First-principles data

crystal	space group	system	experiment	functional	result
CsNa2O6RbTi2	Amm2	+3.6% uniaxial strain along [100]	-	PBE0-1/3	calculated smallest direct gap 6.922 eV
InGaN2	P3m1	-2% uniaxial strain along [0001]	In0.5Ga0.5N (alloy, wurtzite, P63mc): band gap 1.75 eV (film, 295 K, optical absorption)	r²SCANh	calculated smallest direct gap 1.472 eV; energy relative to the unstrained cell 4.691 meV/atom; uniaxial stress, positive in tension -5.533 GPa
F6SrZn2	C2/m	-	-	DD-r²SCANH	calculated smallest direct gap 11.02 eV
K3AlP2	Ibam	+0.8% biaxial strain in the (001) plane	-	DSH	calculated smallest direct gap 1.985 eV
beta-BaF6Zr	-	+3% biaxial strain in the (001) plane	-	optB86b-vdW	calculated smallest direct gap 6.498 eV
Hf2O8SiSn	Cmm2	-	-	r²SCAN50	calculated smallest direct gap 8.251 eV
rhombohedral S2W	-	+2.4% uniaxial strain along [1-100]	unstrained S2W (3R, R3m): smallest direct gap 2.06 eV (77 K, A exciton transition energy, exciton binding not added)	DD-RSH-CAM	calculated smallest direct gap 2.204 eV
RbC2O2	C2/m	-	-	PBEsol	calculated smallest direct gap 2.733 eV
Sn7S2Se2Te3	R-3m	on the lattice of Pb7S2Se2Te3	-	HSE12	calculated smallest direct gap 0.335 eV
CdTe	R3m	-	CdTe (zincblende, F-43m): band gap 1.56 eV (300 K)	HSE06	calculated smallest direct gap 1.650 eV
HfO8Sr6	Fm-3m	-	-	DD-PBE0+SOC	calculated smallest direct gap 6.244 eV
BaMg2O3	Immm	-	-	MS0	calculated smallest direct gap 4.025 eV
AlO4ScZn	Imma	on the lattice of ScZnGaO4	-	LDA	calculated smallest direct gap 3.177 eV
CaIn2O4	Cmcm	-	CaIn2O4 (Pnma): band gap 3.2 eV (powder, approximate, RuO2-loaded photocatalyst)	r2SCAN	calculated smallest direct gap 2.421 eV
PtS	P42/mmc	-1% uniaxial strain along [100]	unstrained PtS (P42/mmc): optical gap 0.8 eV (298 K)	LDA	calculated smallest direct gap 0.288 eV
Mg3BN3	P4/mmm	-	-	PBEsol	calculated smallest direct gap 0.366 eV
KCaP	P4/nmm	-	-	LDA	calculated smallest direct gap 1.711 eV
AgGe2Rb	P4/mmm	-	-	HSE06	calculated smallest direct gap 1.247 eV
CdGaAlSe3Te	P1	on the lattice of CdInAlSe3Te	-	evGW0@r²SCAN	calculated smallest direct gap 2.794 eV
BeCd4SSe4	Imm2	-	-	r2SCAN	calculated smallest direct gap 1.291 eV
K2AcLaO4	P2/m	-	-	PBEsol	calculated smallest direct gap 3.461 eV
HKS	P21/m	-	-	HSE12	calculated smallest direct gap 4.744 eV
ordered Mg0.5Zn0.5Se	P-4m2	at 6 GPa	-	HSE03	calculated smallest direct gap 3.052 eV
Zn3BiI3	Pm	-	-	HSE06	calculated smallest direct gap 1.096 eV
CaH6Mg2	P4/mmm	-	-	HSE06	calculated smallest direct gap 3.460 eV
Sc2Ga3N5	Imm2	on the lattice of Sc2Al3N5	-	optB88-vdW	calculated smallest direct gap 2.692 eV
wurtzite BP	-	-	BP (F-43m): smallest direct gap 4.25 eV (film, photo- and electroreflectance)	PBEsol	calculated smallest direct gap 2.684 eV
ordered Ga0.875Al0.125S	P3m1	-0.5% uniaxial strain along [11-20]	-	DD-RSH-CAM	calculated smallest direct gap 3.322 eV
ordered Ga0.8Al0.2N	I-4m2	at 4 GPa	Ga0.8Al0.2N (alloy, P63mc): optical gap 3.88 eV (film, n-type, on sapphire, from transmission cut-off near 320 nm, nominal composition, optical transmission)	HSE06	calculated smallest direct gap 3.561 eV
Pb3Se2Te2Zn	R3m	-	-	HSE06	calculated smallest direct gap 1.358 eV
ordered MgSe0.25Te0.75	I-42m	+1.6% biaxial strain in the (001) plane	-	GW (G₀W₀@PBE)	calculated smallest direct gap 3.418 eV
Na3NbO9Ta2	Cmmm	-	-	r²SCANh	calculated smallest direct gap 3.564 eV